Calculated properties

- Cd3Te2Cl2 [I213]: PBEsol (remark: doubtful: two programs disagree under PBEsol) V/N 28.7 Å^3/atom
- hexagonal Ti5Zr [P-62m]: PBEsol V/N 17.7 Å^3/atom
- tetragonal In2Al5P7 [I-4m2]: PET-OMat-S+D3(BJ) (machine-learned potential) V/N 21.6 Å^3/atom
- tetragonal Pb2TiNbO6 [P4/mmm], +1% (001) biaxial strain: HISS V/N 12.7 Å^3/atom
- tetragonal BeLiVO4 [I-4]: PBEsol V/N 11.0 Å^3/atom
- triclinic SnPbGe2Si8 [P1]: r2SCAN V/N 22.9 Å^3/atom
- CsYLuF7 [Amm2]: SOGGA V/N 17.1 Å^3/atom
- orthorhombic BaSrPt2O6 [Amm2]: MACE-MPA-0 (machine-learned potential) V/N 13.6 Å^3/atom
- tetragonal SrNiZnGe2 [I4mm]: r2SCAN V/N 19.0 Å^3/atom
- Mg2Cd2ZnS5 [I-4m2]: r2SCAN V/N 23.1 Å^3/atom
- rhombohedral Sr2LaTaSe6 [R-3]: r²SCAN+D3(BJ)-ATM V/N 29.7 Å^3/atom
- tetragonal MgY2Ag [P4/mmm]: PBEsol V/N 24.5 Å^3/atom
- orthorhombic Ca2CuNi2 [Immm]: PET-OMat-S (machine-learned potential) V/N 18.5 Å^3/atom
- hexagonal Y2O3 [P63/mmc]: BLYP V/N 16.1 Å^3/atom; vs experiment: Y2O3 (Ia-3): volume = 15.07 Å³/atom (298 K, diffraction)
- rhombohedral Ta5Nb2 [R-3m]: PET-OMAD-S (machine-learned potential) V/N 17.6 Å^3/atom
- zinc-blende HgSe [F-43m]: PBEsol V/N 29.0 Å^3/atom; vs experiment: volume = 28.15 Å³/atom (diffraction)
- tetragonal Zn4OTe2S [P-42m]: OFR2 V/N 20.9 Å^3/atom
- In3Li [Pm-3m]: LDA V/N 21.6 Å^3/atom
- Ba3CdN2O [P4/mmm]: HSE06 V/N 23.1 Å^3/atom
- rhombohedral Pb3Sn2Se2Te3 [R3m]: MACE-MPA-0 (machine-learned potential) V/N 32.3 Å^3/atom
- Ruddlesden–Popper Sr3Ti2O7 [I4/mmm], -1.6% biaxial strain in the (001) plane: MACE-MPA-0 (machine-learned potential) V/N 13.0 Å^3/atom; vs experiment: unstrained Sr3Ti2O7 (I4/mmm): volume = 12.92 Å³/atom (diffraction)
- tetragonal ZrNbRu [I4mm]: mBEEF V/N 17.5 Å^3/atom
- tetragonal Nb5Fe [P4/mmm]: MACE-MPA-0 (machine-learned potential) V/N 17.0 Å^3/atom
- monoclinic Ta2ZrCN2 [Pm]: MACE-MPA-0 (machine-learned potential) V/N 12.3 Å^3/atom